DFT results

[r2SCAN+rVV10] Rb₂Te₂ (#55): V/N = 39 A^3/atom
[r2SCAN+rVV10] AgGaSe₂ (#31): V/N = 25 A^3/atom [measured: AgGaSe2 (I-42d): volume 24.26 Å³/atom (diffraction)]
[r2SCAN+U] Li₄CrAsO₆ (#5): V/N = 8 A^3/atom
[r2SCAN+rVV10] Fr₃TiTe₃ (#12): V/N = 46 A^3/atom
[r2SCAN] LaNi₂Si (#63): V/N = 17 A^3/atom [measured: LaNi2Si (R-3m): volume 17.63 Å³/atom (293 K, diffraction)]
[r2SCAN+U] Mn₆O₅F₇ (#1): V/N = 11 A^3/atom
[r2SCAN] Mg2CuAg (Fm-3m): V/N = 17 A^3/atom
[r2SCAN] AgNb₁₄O₃₆ (#71): V/N = 14 A^3/atom
[r2SCAN+rVV10] Rb₂Pb₂Te₂S (#12): V/N = 40 A^3/atom
[r2SCAN] WPt₂Zn (#123): V/N = 15 A^3/atom
[r2SCAN+rVV10] CsPbI₂Br (#140): V/N = 46 A^3/atom [measured: CsPbI2Br (P21/m): volume 48.16 Å³/atom (295 K, diffraction)]
[r2SCAN] antiperovskite Pr3AlC (Pm-3m): V/N = 27 A^3/atom
[r2SCAN+rVV10] CsAuPuTe₃ (#11): V/N = 35 A^3/atom
[r2SCAN+U] K₂MnW₃O₁₂ (#166): V/N = 14 A^3/atom
[r2SCAN] YMg14Nb (Amm2): V/N = 23 A^3/atom
[r2SCAN+rVV10] CaAcBiTe (R3m): V/N = 37 A^3/atom
[r2SCAN+rVV10] Li₃(NH₃)₁₂AsSe₄ (#217): V/N = 10 A^3/atom
[r2SCAN] LaPt₂Ga₅ (#71): V/N = 19 A^3/atom
[r2SCAN+rVV10] ordered RbAuSe₀.₅S₀.₅ (#38): V/N = 30 A^3/atom
[r2SCAN] NaMg2TcN4 (Pmn21): V/N = 14 A^3/atom
[r2SCAN] IrPtGa2 (P4/mmm): V/N = 14 A^3/atom
[r2SCAN] Pt₃Ag₄ (#12): V/N = 16 A^3/atom
[r2SCAN+U] MgCoP₂O₇ (#5): V/N = 11 A^3/atom
[r2SCAN+U] LiIn2CrF6 (Fm-3m): V/N = 14 A^3/atom